Computed values

Within r2SCAN, W6AgSe8 in R-3 is found to have a crystallographic density Dx of 9.658 g/cm³, an avg. NN distance rNN of 2.555 Å, a lattice parameter along the a axis of 9.830 Å, a lattice parameter c of 11.36 Å and an average distance from the W site to its 9 nearest neighbors of 2.649 Å. Within rVV10, C8H8As2Se2 in C2/c (at 3 GPa) is found to have a crystallographic density Dx of 2.865 g/cm³, an avg. NN distance rNN of 1.277 Å and an As-site bond distance averaged over the first neighbor shell of 1.843 Å. W2CrTa3C3 in P3m1 was studied in r2SCAN, where its crystallographic density Dx equals 14.54 g/cm³, its avg. NN distance rNN equals 2.118 Å, its lattice parameter along the a axis equals 3.056 Å, its lattice parameter c equals 14.10 Å and its average distance from the Cr site to its 3 nearest neighbors equals 2.010 Å. Within r2SCAN, HfVMoGa4 in I-4m2 is found to have a crystallographic density Dx of 9.243 g/cm³, an avg. NN distance rNN of 2.586 Å, a lattice parameter along the a axis of 6.445 Å, a lattice parameter c of 5.226 Å and an average distance from the Hf site to its 4 nearest neighbors of 2.771 Å. Within r2SCAN, Ir3Ru2 in I4/mmm is found to have a crystallographic density Dx of 18.49 g/cm³, an avg. NN distance rNN of 2.682 Å, a lattice parameter along the a axis of 2.702 Å, a lattice parameter c of 19.16 Å and an average distance from the Ru site to its 12 nearest neighbors of 2.696 Å. Within r2SCAN, CdTa2 in I4/mmm is found to have a crystallographic density Dx of 13.90 g/cm³, an avg. NN distance rNN of 2.853 Å, a lattice parameter along the a axis of 3.432 Å, a lattice parameter c of 9.620 Å and an average distance from the Cd site to its 10 nearest neighbors of 2.996 Å. LaMg2Eu in Fm-3m was studied in PBEsol, where its crystallographic density Dx equals 4.685 g/cm³, its avg. NN distance rNN equals 3.393 Å, its lattice parameter along the a axis equals 7.837 Å and its average distance from the Eu site to its 8 nearest neighbors equals 3.393 Å. CuLi8 in I4/mmm (-2% biaxial strain in the (100) plane) was studied in r2SCAN, where its crystallographic density Dx equals 1.260 g/cm³, its avg. NN distance rNN equals 2.758 Å and its minimum distance from Cu to its nearest neighbors equals 2.776 Å. Within r2SCAN+rVV10, SnHfReS6 in P3m1 is found to have a crystallographic density Dx of 5.742 g/cm³, an avg. NN distance rNN of 2.514 Å, a lattice parameter along the a axis of 3.604 Å, a lattice parameter c of 17.37 Å and an average distance from the Re site to its 6 nearest neighbors of 2.454 Å. Within HSE06+D3, Al2NAs in Pmma is found to have a crystallographic density Dx of 3.920 g/cm³, an avg. NN distance rNN of 1.980 Å, a lattice parameter along the a axis of 5.080 Å, a lattice parameter b of 3.566 Å, a lattice parameter c of 6.681 Å and an average distance from the As site to its 5 nearest neighbors of 2.491 Å. YInPo2 in R-3m was studied in PBEsol, where its crystallographic density Dx equals 7.562 g/cm³, its avg. NN distance rNN equals 3.203 Å, its lattice parameter along the a axis equals 4.413 Å, its lattice parameter c equals 24.29 Å and its average distance from the In site to its 6 nearest neighbors equals 3.363 Å. BiSbS3 in Cc was studied in PBEsol, where its crystallographic density Dx equals 5.894 g/cm³, its avg. NN distance rNN equals 2.558 Å, its lattice parameter along the a axis equals 9.988 Å, its lattice parameter b equals 7.295 Å, its lattice parameter c equals 6.977 Å and its β angle of the conventional unit cell equals 108.8 °. HgGeTe in C2/m (at 1.5 GPa) was studied in PBEsol, where its crystallographic density Dx equals 8.152 g/cm³ and its avg. NN distance rNN equals 2.806 Å. Mo2CuMgO8 in P2 was studied in r2SCAN, where its crystallographic density Dx equals 5.215 g/cm³, its avg. NN distance rNN equals 1.854 Å, its lattice parameter along the a axis equals 4.660 Å, its lattice parameter b equals 5.746 Å, its lattice parameter c equals 4.850 Å and its β angle of the conventional unit cell equals 90.98 °. Within r2SCAN, Hg2Cd5Se7 in R3m is found to have a crystallographic density Dx of 6.173 g/cm³, an avg. NN distance rNN of 2.662 Å, a lattice parameter along the a axis of 4.354 Å, a lattice parameter c of 74.52 Å and an average distance from the Hg site to its 4 nearest neighbors of 2.676 Å. alpha-beryllium monoxide was studied in PBEsol, where its crystallographic density Dx equals 3.014 g/cm³, its avg. NN distance rNN equals 1.646 Å, its lattice parameter along the a axis equals 2.696 Å, its lattice parameter c equals 4.378 Å and its shortest interatomic distance involving Be equals 1.646 Å. Experiment gives it a density of 3.03 g/cm³ (alpha, 300 K) and a = 2.698, c = 4.376 Å (wurtzite). alpha′-InAg3 in Pm-3m was studied in PBEsol, where its crystallographic density Dx equals 10.26 g/cm³, its avg. NN distance rNN equals 2.927 Å, its lattice parameter along the a axis equals 4.140 Å and its average distance from the In site to its 12 nearest neighbors equals 2.927 Å. Experiment gives InAg3 (Pm-3m) a = 4.144 Å (diffraction). Pb2Te5 in C2/m was studied in r2SCAN, where its crystallographic density Dx equals 6.511 g/cm³, its avg. NN distance rNN equals 2.911 Å, its lattice parameter along the a axis equals 14.83 Å, its lattice parameter b equals 4.397 Å, its lattice parameter c equals 9.914 Å and its β angle of the conventional unit cell equals 123.9 °. CuHgBrI in P3m1 was studied in r2SCAN, where its crystallographic density Dx equals 6.075 g/cm³, its avg. NN distance rNN equals 2.594 Å, its lattice parameter along the a axis equals 4.218 Å, its lattice parameter c equals 8.353 Å and its average distance from the Hg site to its 4 nearest neighbors equals 3.092 Å. MgAgAs-type NiErSb (+1% biaxial strain in the (110) plane) was studied in PBEsol, where its crystallographic density Dx equals 9.337 g/cm³, its avg. NN distance rNN equals 2.704 Å, its minimum distance from Er to its nearest neighbors equals 2.711 Å, its d_max from Er to its first coordination shell equals 2.725 Å and its ε⊥ (normal to the (110) plane) equals -0.746 %. Within PBEsol, Ru2DyBP in Cmcm is found to have a crystallographic density Dx of 9.214 g/cm³, an avg. NN distance rNN of 2.165 Å, a lattice parameter along the a axis of 3.816 Å, a lattice parameter b of 10.96 Å, a lattice parameter c of 7.001 Å and an average distance from the Dy site to its 4 nearest neighbors of 2.642 Å. Within PBEsol, Ga5NAs3Sb in R3m is found to have a crystallographic density Dx of 5.489 g/cm³, an avg. NN distance rNN of 2.322 Å, a lattice parameter along the a axis of 3.917 Å, a lattice parameter c of 48.43 Å and a Ga-site bond distance averaged over the first neighbor shell of 2.411 Å. Within r2SCAN, HgSn2PbSe4 in Imma (Imma order with 46% unlike pairs) is found to have a crystallographic density Dx of 7.415 g/cm³, an avg. NN distance rNN of 2.976 Å, a lattice parameter along the a axis of 8.419 Å, a lattice parameter b of 8.488 Å and a lattice parameter c of 12.05 Å. AgCuZnSiSe4 in I-4 was studied in HSE06, where its crystallographic density Dx equals 5.253 g/cm³, its avg. NN distance rNN equals 2.382 Å, its lattice parameter along the a axis equals 5.600 Å, its lattice parameter c equals 11.71 Å and its average distance from the Zn site to its 4 nearest neighbors equals 2.512 Å. SbH4Br in P4/nmm was studied in HSE06+D3, where its crystallographic density Dx equals 3.712 g/cm³, its avg. NN distance rNN equals 1.842 Å, its lattice parameter along the a axis equals 6.273 Å, its lattice parameter c equals 4.678 Å and its average distance from the Sb site to its 4 nearest neighbors equals 1.680 Å. Within r2SCAN, VTiHf2O8 in C2/m is found to have a crystallographic density Dx of 7.165 g/cm³, an avg. NN distance rNN of 1.965 Å, a lattice parameter along the a axis of 9.331 Å, a lattice parameter b of 6.217 Å, a lattice parameter c of 4.665 Å and a β angle of the conventional unit cell of 90.79 °. CrPt6Ga in P4/mmm was studied in PBEsol, where its crystallographic density Dx equals 18.43 g/cm³, its avg. NN distance rNN equals 2.723 Å, its lattice parameter along the a axis equals 3.875 Å, its lattice parameter c equals 7.756 Å and its average distance from the Ga site to its 12 nearest neighbors equals 2.756 Å. Ba2SiTeSe3 in P21/m was studied in HSE06, where its crystallographic density Dx equals 4.888 g/cm³, its avg. NN distance rNN equals 2.593 Å, its lattice parameter along the a axis equals 7.145 Å, its lattice parameter b equals 7.143 Å, its lattice parameter c equals 9.329 Å and its β angle of the conventional unit cell equals 107.8 °. Al3Rh3Co2 in P4/mmm was studied in PBEsol, where its crystallographic density Dx equals 8.388 g/cm³, its avg. NN distance rNN equals 2.503 Å, its lattice parameter along the a axis equals 2.888 Å, its lattice parameter c equals 12.05 Å and its average distance from the Rh site to its 14 nearest neighbors equals 2.715 Å. Within HSE06, CoRh3Bi4S4 in R3 is found to have a crystallographic density Dx of 9.784 g/cm³, an avg. NN distance rNN of 2.461 Å, a lattice parameter along the a axis of 8.606 Å, a lattice parameter c of 10.57 Å and an average distance from the Bi site to its 4 nearest neighbors of 2.639 Å. Within r2SCAN, lithium monouranate (Li2UO4) in Cmmm is found to have a crystallographic density Dx of 5.863 g/cm³, an avg. NN distance rNN of 2.027 Å, a lattice parameter b of 8.385 Å, a lattice parameter c of 3.489 Å and an average distance from the Li site to its 6 nearest neighbors of 2.254 Å. Within r2SCAN, Co6VTa in Pmm2 (remark: doubtful) is found to have a crystallographic density Dx of 10.41 g/cm³, an avg. NN distance rNN of 2.421 Å, a lattice parameter along the a axis of 4.139 Å, a lattice parameter b of 4.966 Å, a lattice parameter c of 4.541 Å and an average distance from the V site to its 12 nearest neighbors of 2.550 Å.